DFT results

Calculations on an atomically thin sheet of Bi2 S1 Se2 (double layer, interlayer rotation 180°, Se at the Bi top site) with PBEsol+D3(BJ) yield a calculated electronic band gap of 0.58 eV. Calculations on monoclinic Cd1 Hg2 Mg1 Te4 (Pm) ((1+1) SL) with GGA-PBE yield a hole eff. mass (directional harmonic avg.) of 0.090 mₑ. Calculations on eta-AuSn$_{4}$ (Ccce) with GGA-PBE yield a V/N of 26.4 Å^3/atom. Measurements on AuSn4 (Aea2) find a volume of 24.84 Å³/atom (diffraction). Calculations on CsCl-type caesium bromide (Pm$\bar{3}$m) with LDA yield an electron effective mass of 0.29 mₑ. Calculations on an atomically thin sheet of molybdenum(IV) telluride (180°-twisted bilayer with Te in the hollow position) with r2SCAN+rVV10 yield an E$_{vac}$ − E$_{VBM}$ of 5.09 eV. With optB88-vdW, we obtain for an atomically thin sheet of tungsten(IV) sulfide an E$_{vac}$ − E$_{VBM}$ of 5.96 eV. With GGA-PBE, we obtain for rhombohedral Br3 Cl3 K2 Se1 (R3m) ((1+1) SL) a V/N of 31.5 Å^3/atom. With r²SCAN, we obtain for orthorhombic Ba1 O6 Sr1 Ti1 Zr1 (Pmm2) ((2+2) SL) a mean nearest-neighbour (NN) distance of strontium for a coordination number of 12 of 2.874 angstrom. Calculations on an atomically thin sheet of indium(II) sulfide with BLYP yield a conduction band minimum below the vacuum level of 4.34 eV. With HSE06@PBE, we obtain for HfO2 (Pca21) a calculated electronic band gap of 6.30 eV. In experiments on HfO2 (phase not stated), the band gap is 5.5 eV (approximate). Calculations on bcc columbium with GGA-PBE yield an electronic DOS in a window of about ±0.4 eV centered on the Fermi energy of 1.350 states/eV per atom, a direction-averaged ω$_{p}$ of 9.431 eV and a directionally averaged resistivity–mean free path product of 3.833 10⁻¹⁶ Ω m². Experiment gives it a plasma energy of 7.91 eV (from infrared Drude fit, optical) and a product of resistivity and mean free path of 3.7 10⁻¹⁶ Ω m² (the empirical constant of Goodman and Kuhn). Calculations on orthorhombic ordered SnSe$_{0.5}$S$_{0.5}$ (Pmc2$_{1}$) with LDA yield a hole eff. mass (directional harmonic avg.) of 0.328 mₑ. Calculations on LiMg (P-6m2) (3 + 3 superlattice) with LAK yield a V/N of 21.6 Å^3/atom. Calculations on tetragonal Hf1 O6 Sr2 Ta1 (P4/mmm) ((1+1) SL) with GGA-PBE (remark: doubtful: it includes the strain energy of another functional's geometry) yield a formation enthalpy of -3.04 eV/atom. Calculations on orthorhombic C1 Se1 Ti1 Zn1 (Pmm2) with LDA yield an electronic DOS in a window of about ±0.4 eV centered on the Fermi energy of 0.193 states/eV per atom and a largest normal-mode wavenumber at the simulation cell's Brillouin-zone center of 589.2 cm^-1. With GGA-PBE, we obtain for GaInO$_{3}$ II a calculated electronic band gap of 1.58 eV. When GaInO3 (β-Ga2O3 type, C2/m) is measured, the band gap is 3.3 eV (approximate).